DFT results

[MS2] MgCu5 intermetallic [R32]: volume = 12.3 A^3/atom
[r2SCAN+rVV10] xenotime YPO4 [I4_1/amd]: volume = 11.9 A^3/atom [measured: volume = 11.90 Å³/atom (diffraction)]
[r²SCAN] CoPt7 intermetallic [Fm-3m]: volume = 14.9 A^3/atom
[r²SCAN] CaReN3 [C2/c]: volume = 15.5 A^3/atom
[r²SCAN] iron boride (Fe5B2) [C2/c]: volume = 9.8 A^3/atom
[r²SCAN] PdPt8 [I4/mmm]: volume = 15.3 A^3/atom
[vdW-DF-cx] SnGe4Te4Se [R3m]: volume = 26.7 A^3/atom
[r²SCAN] BaPbP [P4/nmm]: volume = 33.9 A^3/atom
[GGA-PBEsol] titanium platinum antimonide (Ti6PtSb) [Pm-3]: volume = 16.2 A^3/atom
[r2SCAN+rVV10] neodymium copper telluride (Nd5CuTe4) [I4/m]: volume = 30.6 A^3/atom
[r2SCAN+U] lead nickel tantalum oxide (PbNi7Ta16O48) [P-1]: volume = 11.6 A^3/atom
[r2SCAN+rVV10] cadmium tin telluride (CdSn2Te3) [P-3m1]: volume = 30.3 A^3/atom